| compound | symmetry | case | theory | remark | result | experiment |
|---|---|---|---|---|---|---|
| tetragonal Sc2FeTl4Sn2 | I4/mmm | - | HSE06 hybrid DFT | doubtful: it relaxed to a cell whose proportions differ from the given one's by over 8% | calculated band-gap energy 0.00 eV | - |
| triclinic C9H8INO2S | P-1 | at a pressure of 6 GPa | rVV10 | doubtful: the cell isn't fully relaxed | atomic volume 9.6 Å3/atom | C9H8INO2S (P-1) at ambient pressure: volume 12.69 Å³/atom (298 K, diffraction) |
| orthorhombic ZnSnSCl2 | Cmcm | -0.8% uniaxial deformation along [001] | r2SCAN+rVV10 | - | length of lattice vector a 3.819 Å; unit-cell parameter b 12.90 Å; c lattice constant 9.045 Å; density 4.277 g/cm^3; mean distance to the closest neighbouring atom 2.512 Å; smallest first-neighbour distance of tin 2.634 Å | - |
| tetragonal Ru2VO6 | P-42_1m | - | HSE06 hybrid DFT | doubtful: it includes the strain energy of another functional's geometry | E − E(P42/mnm ordering) -31.47 meV atom⁻¹ | - |
| trigonal NbSnS2Se2 | P-3m1 | ε_biax = -0.5% in the (0001) plane | r2SCAN+D3(BJ) | - | atomic volume 22.2 Å3/atom | - |
| trigonal Fe5Ge | P-3m1 | ε_biax = -1% in the (11-20) plane | DFT (PBEsol) | - | strain perpendicular to the (11-20) plane 0.723 % | - |
| monoclinic C2H10N2OTe3W | P2_1/c | - | r2SCAN+D3(BJ) | - | atomic volume 14.2 Å3/atom | - |
| cubic Fe (iron) | Fm-3m | +0.5% uniaxial deformation along [111] | EAM (force field) | - | atomic volume 12.3 Å3/atom | unstrained Fe (Fm-3m): volume 11.58 Å³/atom (diffraction) |
| trigonal Sn2PtS3Se3 | P3m1 | ε_biax = +0.8% in the (0001) plane | SCAN0 | - | calculated band-gap energy 1.76 eV | - |
| hexagonal GaBr2I | P6_3/mmc | - | rSCAN | doubtful: it includes the strain energy of another functional's geometry | heat of formation -0.40 eV/atom | - |
| rhombohedral AlB4Sb3As2 | R3m | - | DFT-LDA | doubtful: it includes the strain energy of another functional's geometry | heat of formation 0.34 eV/atom | - |
| BaSrScTiO6 | F-43m | - | TASK | - | average DOS within approximately ±0.2 eV of the Fermi level 0.618 states/eV per atom | - |
| orthorhombic MnCoB2 | Pmc2_1 | at a pressure of 2 GPa | DFT (PBEsol) | - | length of lattice vector a 2.992 Å; unit-cell parameter b 3.946 Å; c lattice constant 5.262 Å; density 7.243 g/cm^3; mean distance to the closest neighbouring atom 1.952 Å; smallest first-neighbour distance of cobalt 2.081 Å | - |
| Be2Zn5S7 | R3m | +3% biaxial strain in the (0001) plane | PBEsol+D4 | - | average electron effective mass 0.23 mₑ | - |
| orthorhombic CH4N2Se | Pmc2_1 | under +3.6% shear between [100] and [001] | HISS | - | calculated band-gap energy 4.48 eV | - |
| monoclinic KAlSe2 | C2/c | fixed KFeSe2 cell | DFT (PBEsol) | - | average electron effective mass 0.57 mₑ | - |
| Cu2Al9 | P21/c | - | r2SCAN meta-GGA | - | average distance from the Cu site to its 9 nearest neighbors 2.516 Å | - |
| W2CrRuN4 | P3m1 | - | DFT (PBEsol) | - | atomic volume 9.4 Å3/atom | - |
| tetragonal SrCuGe3 | I4mm | - | PET-OMAD-S (machine-learned potential) | - | B_0 67 GPa | - |
| EuNiGa6 | P4/mmm | - | DFT (PBEsol) | without LO-TO splitting | highest Γ-point phonon frequency 271 1/cm | - |
| triclinic Al3GaP4S12Se4 | P1 | (001) in-plane biaxial strain of +1%, no out-of-plane cell relaxation | HSE06 hybrid DFT | - | calculated band-gap energy 3.16 eV | - |
| tetragonal CuInTe2 (copper indium telluride) | I-42d | - | HSE06 hybrid DFT | - | calculated minimum direct energy gap 0.974 eV | band gap 0.95 eV |
| hcp nickel | - | - | DFT (PBEsol) | doubtful | net spin moment 0.59 μB/atom | Ni (Fm-3m): saturation moment per atom 0.6043 μB |
| trigonal Nb4V2Mo3 | P-3m1 | - | r2SCAN meta-GGA | - | atomic volume 16.1 Å3/atom | - |